DFT results

Q: What does r2SCAN give for Li<sub>3</sub>TaS<sub>4</sub> [P-43m]?
A: The magnetic moment is 0.00 μB/atom.

Task: estimate the HSE06 result for TlUO<sub>3</sub> [Pm-3m].
Answer: computed bandgap 3.58 eV

Q: What does PBE against the same mixture give for CaPt(CN)2 [Amm2] (compare: mixture)?
A: The ΔE<sub>PBE</sub> vs. competing-phase mixture is 224 meV/atom.

Q: What does HSE06 give for Mg<sub>2</sub>CdAs<sub>2</sub> [Pm]?
A: The computed lowest direct bandgap is 0.79 eV.

Task: estimate the r2SCAN+rVV10 result for Li<sub>3</sub>Rh<sub>2</sub> [Pnma].
Answer: V/N 16.5 Å3/atom

Q: What does PBE give for orthorhombic WB?
A: The magnetic moment is 0.00 μB/atom.

Q: What does r2SCAN+rVV10 give for FrPbI<sub>3</sub> [Pnma]?
A: The ΔH<sub>f</sub> is -1.15 eV per atom.

Q: What does r2SCAN give for Zr<sub>3</sub>Cd [Pm-3m]?
A: The compression modulus is 96 GPa.

Q: What does r2SCAN give for CsMnHP<sub>3</sub>O<sub>10</sub> [C2]?
A: The theoretical density is 3.14 g/cm3, the energy above the convex hull of competing phases is -32 meV/atom and the E<sub>coh</sub> is 5.06 eV per atom.

Task: estimate the r2SCAN+U result for Pb<sub>2</sub>Fe<sub>5</sub>O<sub>9</sub> [Cm].
Answer: site magnetic moment (max.) 3.96 μ_B, saturation magnetization 0.00 T and E(lowest non-FM order) − E(FM) -115.4 meV per magnetic atom

Task: estimate the r2SCAN result for Ce2Ni2Sn [Immm].
Answer: ΔH<sub>f</sub> -0.50 eV per atom

Task: estimate the r2SCAN+U result for Sr2CoO4 [Ama2].
Answer: ΔH<sub>f</sub> -2.24 eV per atom

Task: estimate the HSEsol result for chalcopyrite CuGaS2 [I-42d].
Answer: computed bandgap 2.20 eV
Experimentally, it has a band gap of 2.5 eV (10 K, free-exciton photoluminescence).

Q: What does r2SCAN give for NaSi<sub>2</sub>BO<sub>6</sub> [C2] (remark: without LO-TO splitting)?
A: The top zone-centre optical mode is 1184 cm⁻¹.

Task: estimate the r2SCAN result for NaSnAs [P6<sub>3</sub>mc].
Answer: theoretical density 4.39 g/cm3 and energy above the convex hull of competing phases -26 meV/atom

Q: What does r2SCAN+D4 give for P<sub>2</sub>S<sub>16</sub> [P1]?
A: The V/N is 27.2 Å3/atom.